Computed values

tetragonal LaMnCuGe2 (P4/nmm) was studied in DFT-r2SCAN, where its volume equals 18.9 Å³/atom.

Ag2Te (P21/m) was studied in DFT-PBE, where its volume equals 52.5 Å³/atom. When Ag2Te (P21/c) is measured, the volume is 22.58 Å³/atom (295 K, diffraction).

Within r2SCAN+U+rVV10, orthorhombic cobalt(II) tellurite (Pnma) is found to have a volume of 12.0 Å³/atom.

hexagonal LuNi4Cu (P-6m2) was studied in DFT-PBE, where its volume equals 13.6 Å³/atom.